formula & symmetry & method & remark & result & measured \\
\hline
BeTiO$_{3}$ (beryllium titanate) & R3c, #161 & r2SCAN & - & calculated minimum vertical gap between the valence and conduction bands 3.01 eV & - \\
Co$_{4}$LaSi$_{3}$P$_{9}$ & R3, #146 & HSE06 & - & calculated minimum vertical gap between the valence and conduction bands 0.06 eV & - \\
TeO2 & P21/c & HSE06 & - & calculated minimum vertical gap between the valence and conduction bands 4.17 eV & TeO2 (alpha-TeO2 (paratellurite), P41212): smallest direct gap = 3.79 eV (powder, diffuse reflectance spectroscopy) \\
PtNa$_{2}$H$_{4}$ & I4/mmm, #139 & HSE06 & - & calculated minimum vertical gap between the valence and conduction bands 3.24 eV & - \\
KSnAs & P63mc & HSE06 & - & calculated minimum vertical gap between the valence and conduction bands 0.92 eV & - \\
Li$_{2}$NaSb & Fm$\bar{3}$m, #225 & HSE06 & - & calculated minimum vertical gap between the valence and conduction bands 2.45 eV; density 3.37 g/cc; E$_{hull}$ (compound itself excluded from the hull) -10 meV per atom & - \\
GaAsO$_{4}$ (gallium arsenate) & C222$_{1}$, #20 & HSE06 & - & calculated minimum vertical gap between the valence and conduction bands 5.41 eV & - \\
2H-cadmium iodide & P$\bar{3}$m1, #164 & HSE06 & - & calculated minimum vertical gap between the valence and conduction bands 3.58 eV & CdI2 (P63mc): smallest direct gap = 3.8 eV (at an unstated temperature, by optical reflectivity, on a single crystal) \\
In2Sn17 & C2 & r2SCAN & - & calculated minimum vertical gap between the valence and conduction bands 0.81 eV & - \\
LaSBr (lanthanum sulfide bromide) & P$\bar{6}$2m, #189 & HSE06 & - & calculated minimum vertical gap between the valence and conduction bands 2.42 eV & - \\
RbAgSb2Te4 & R-3m & r²SCAN+rVV10 & - & calculated minimum vertical gap between the valence and conduction bands 0.73 eV & - \\
CdBiO$_{2}$I & P2$_{1}$/m, #11 & HSE06 & - & calculated minimum vertical gap between the valence and conduction bands 3.04 eV; density 6.79 g/cc; E$_{hull}$ (compound itself excluded from the hull) -34 meV per atom & CdBiO2I (alloy, I4/mmm): band gap = 2.52 eV (nanostructure, optical absorption edge) \\
RbLiSn2O3 & R-3c & HSE06 & - & calculated minimum vertical gap between the valence and conduction bands 2.54 eV & - \\
Li$_{2}$NaH$_{3}$ & P$\bar{3}$m1, #164 & HSE06 & - & calculated minimum vertical gap between the valence and conduction bands 4.87 eV & - \\
HoCu3Cl6 & P31m & HSE06 & 4f levels left out & calculated minimum vertical gap between the valence and conduction bands 4.23 eV & - \\
LaOBr$_{3}$ & P2$_{1}$, #4 & HSE06 & - & calculated minimum vertical gap between the valence and conduction bands 2.78 eV & - \\